Computed values

1. GaAlN2 (P4/mmm, no. 123), -1% [001] uniaxial strain: PW91 calculated band gap 0.86 eV
2. 3C-SiC: r2SCAN+D4 volume 10.3 Å³/atom; vs experiment: volume 10.35 Å³/atom (diffraction)
3. ReSeTe, 2D sheet, in the WSeTe lattice: LDA density of states within about 0.2 eV of the Fermi level 1.099 states/eV per atom
4. NbWMo2S8 (Imm2, no. 44), +0.5% (010) biaxial strain: r2SCAN+SOC calculated band gap 0.00 eV
5. Ta2NbW3 (Cmmm): PET-OMAD-S (machine-learned potential) energy of formation -0.04 eV/atom
6. TiSTe, 2D sheet, in-plane strain: -1%, biaxial: PBE mean distance to the nearest neighbour 2.534 Å, height between the outermost atoms 3.149 Å, shortest distance from Ti to its first shell of neighbours 2.398 Å, longest distance from Ti to its first shell of neighbours 2.398 Å
7. TiSi2C3 (P3m1): PBEsol volume 10.7 Å³/atom
8. Ge3Si5 (Cmm2): PBE volume 21.7 Å³/atom
9. rutile MgF2 (P42/mnm), -3.6% biaxial strain in the (001) plane, other dimensions held: PET-OMAD-S+D3(BJ) (machine-learned potential) energy relative to the unstrained cell 22.48 meV/atom, mean in-plane stress, positive in tension -10.11 GPa
10. TiO2 (P3_221, no. 154), +2.4% (11-20) biaxial strain: GFN1-xTB (tight binding) volume 17.4 Å³/atom; vs experiment: unstrained TiO2 (P42/mnm): volume 10.39 Å³/atom (300 K, diffraction)
11. Pb6SSe2Te3 (C2/m), +3.6% biaxial strain in the (001) plane: PBEsol volume 31.2 Å³/atom
12. BiAlO3 (R3m), -3% biaxial strain in the (0001) plane: PW91 calculated band gap 2.59 eV
13. NaLiSc2Hf4O12 (Pm, no. 6): MACE-MPA-0 (machine-learned potential) energy of formation -3.41 eV/atom
14. YBaCuFeO5 (P4mm, no. 99): PBE density of states within about 0.2 eV of the Fermi level 0.185 states/eV per atom, spin polarisation near the Fermi level -7.81 %, largest spin moment on one atom 3.285 μB
15. AuPb2Sn2 (Ccc2), -1% biaxial strain in the (001) plane: r²SCAN lattice constant a 6.678 Å, lattice constant b 11.98 Å, lattice constant c 6.820 Å, density 10.34 g/cm³, mean distance to the nearest neighbour 2.926 Å, shortest distance from Au to its first shell of neighbours 2.872 Å
16. InS (C2/m, no. 12), in the InSe lattice: WC mean electron mass 0.29 m_e; vs experiment: unstrained InS (orthorhombic, Pnnm): electron mass 0.4 m_e
17. CaZrRh2In10 (Pmmm, no. 47), -3.6% [001] uniaxial strain: PET-MAD-S 1.6 (machine-learned potential) energy relative to the unstrained cell 8.965 meV/atom, uniaxial stress, positive in tension -3.553 GPa
18. PbGe3Se4 (Pm, no. 6): r2SCAN+rVV10 (remark: doubtful) mean electron mass 0.50 m_e
19. HgZnSe2 (P3m1, no. 156), -1.6% (10-10) biaxial strain: TPSS energy relative to the unstrained cell 4.420 meV/atom, mean in-plane stress, positive in tension -1.226 GPa
20. Al2PSb (R3m, no. 160), P = 8 GPa: PBEsol change in volume -9.469 %
21. NaPbI3 (Pm-3m): PBEsol volume 47.7 Å³/atom
22. Zr2NO (R-3m): SevenNet-0 (machine-learned potential) (remark: without LO-TO splitting) top optical phonon 450 cm-1
23. Sc2Al3BN6 (P3m1, no. 156): HSE06 calculated smallest direct gap 3.438 eV
24. InGaAl3As5 (R3m, no. 160), +1.5% (0001) biaxial strain: PET-MAD-S 1.6 (machine-learned potential) energy relative to the unstrained cell 4.554 meV/atom, mean in-plane stress, positive in tension 2.011 GPa